| crystal | space group | system | theory | remark | result | lab value |
|---|---|---|---|---|---|---|
| MoSi6W2 | Fmmm, orthorhombic | - | DFT-PBEsol | without LO-TO splitting | top zone-centre optical mode 444 1/cm | - |
| HInO2(100) surface | Pmn21, orthorhombic | 10.0 Å thin film | r2SCAN+rVV10 | - | electron affinity 4.5 eV | - |
| ordered Ga0.2Al0.8P | I-4, tetragonal | - | PBE+D3(BJ) | doubtful: it includes the strain energy of another functional's geometry | formation energy -0.6 eV atom⁻¹ | - |
| ordered Ge2.5Si0.5N4 | I-4, tetragonal | neutral N self-interstitial, 28-atom host supercell, chemical potentials taken from the elemental phases | DFT-PBE | doubtful: it includes the strain energy of another functional's geometry | ΔE_f 4.0 eV | - |
| lanthanum lutetium oxide(010) surface | P21/m, monoclinic | 7.5 Å thin film | DFT-r2SCAN | doubtful: the cells may differ in a second way, such as a distortion that only some of them made, so their differences needn't come from the stated change | theoretical E_gap 3.3 eV | LaLuO3 (Pnma): optical gap = 5.6 eV (at an unstated temperature, on a single crystal) |
| Al2Ti | Cmcm, orthorhombic | neutral Ti vacancy, 36-site supercell, μ_Ti at the Ti-rich limit | DFT-PBEsol | - | ΔE_f 2.2 eV | - |
| FeCoSi4 | R-3m | - | MACE-MPA-0 (machine-learned potential) | without LO-TO splitting | top zone-centre optical mode 315 1/cm | - |
| Hf2S4Se3TeZr2 | - | two-dimensional (2D) nanosheet | DFT-PBE | - | formation energy -1.4 eV atom⁻¹ | - |
| strontium titanate | Pm, monoclinic | substitutional Bi impurity at the Ti site, 1 in every 6 substituted | DFT-PBEsol | - | cell length a 3.929 angstrom; lattice constant b 3.948 angstrom; unit-cell parameter c 4.048 angstrom; average distance from the dopant site to its 6 nearest neighbors 2.148 angstrom; ΔV_atom/V_atom 6.370 % | - |
| sulfur | Pm-3m, cubic | - | optB88-vdW | - | bulk modulus 80 GPa | S (orthorhombic, Fddd): bulk modulus = 7.7 GPa |
| AlGa2InO6 | Cm, monoclinic | - | DFT-PBEsol | - | harmonic mean of the directional hole effective masses 2.842 m₀ | - |
| GaSbSe2Te | - | two-dimensional (2D) nanosheet | HSE06@PBE | doubtful | electron affinity 4.2 eV | - |
| InGaO3 | R-3 | (0001) surface, 9.4 Å film | DFT-PBE | doubtful: it includes the strain energy of another functional's geometry | surface energy γ 1.1 J/m² | - |
| MnP-type cobalt arsenide | - | neutral As vacancy, periodic cell with 32 atoms | DFT-PBE | - | average outward movement of the atoms coordinating the defect site 0.104 angstrom; largest displacement of a host atom 0.145 angstrom | - |
| Ge3S2Se3Te | - | sheet | PBE+D3(BJ) | - | electron work function 5.5 eV | - |
| Cu3AsS4 | Pmn21 | - | DFT-PBE | - | formation energy -0.2 eV atom⁻¹ | formation enthalpy = -179 kJ/mol (enargite, 298.15 K) |
| indium bismuthide(001) surface | P4/nmm, tetragonal | 4.9 Å thin film | PET-OMAD-S (machine-learned potential) | - | surface energy γ 0.3 J/m² | - |
| HfNTi | Cmmm, orthorhombic | - | DFT-PBE | - | cell length a 7.035 angstrom; lattice constant b 7.542 angstrom; unit-cell parameter c 3.153 angstrom | - |
| ordered PdTe0.75S1.25 | R3, rhombohedral | - | PW91 | doubtful: it includes the strain energy of another functional's geometry | PdTe2–PdS2 mixing energy (Pa-3 endmembers as reference) 41.66 meV/atom | - |
| α-titanium trichloride | - | two-dimensional (2D) nanosheet, 1L | DFT-PBE | - | net magnetization 0.2 μB per atom | - |
| boron nitride | P-6m2, hexagonal | neutral interstitial F, periodic cell with 36 atoms | DFT (LDA) | doubtful: the moment doesn't fit the electron count, so bands are partly filled on this k-mesh | cell spin magnetic moment 0.727 μ_B; highest spin moment of any atom 0.069 μ_B | - |
| cadmium gallate spinel | - | neutral Ga vacancy, periodic cell with 28 atoms | DFT-PBE | - | average outward movement of the atoms coordinating the defect site 0.253 angstrom; largest displacement of a host atom 0.290 angstrom | - |
| AgCu3O2 | R-3m | neutral Ag vacancy, 24-atom cell, from the pure elements | DFT-r2SCAN | - | ΔE_f 0.6 eV | - |
| Al3Hg2InSe8 | C2, monoclinic | - | DFT-PBEsol | - | electron band mass 0.14 m₀ | - |
| CdSiN2 | R3m | Cu substituting for Cd, 1 in 7 | DFT-PBE | - | cell spin magnetic moment 1.074 μ_B; highest spin moment of any atom 0.350 μ_B | - |
| α-MoSi2 | I4/mmm | (100) surface, 4.8 Å film | DFT (LDA) | - | electron work function 5.1 eV | MoSi2 (I4/mmm): work function = 4.5 eV (approximate mid-value of reported values) |
| ordered Ge0.5Si0.5O2(010) surface | Cmmm, orthorhombic | 15.3 Å thin film | r2SCAN+rVV10 | - | ionisation energy 8.0 eV | - |
| CrN2Ta | P-6m2, hexagonal | - | DFT-PBEsol | - | net magnetization 0.2 μB per atom | - |
| Pb4CdSTe4 | R3m | - | DFT-PBEsol | - | volume 30 A^3/atom | - |
| ZnSnAsSb | R3m | (11-20) surface, 6.4 Å film | r2SCAN+SOC | doubtful: it includes the strain energy of another functional's geometry | surface energy γ 0.6 J/m² | - |
| FeMnNi(110) surface | I4mm, tetragonal | 3.5 Å thin film | DFT-PBE | not the ground state | surface energy γ 2.1 J/m² | - |
| NbO5V(010) surface | Cm, monoclinic | 3.7 Å thin film | DFT-HSE06 | - | electron affinity 4.1 eV | - |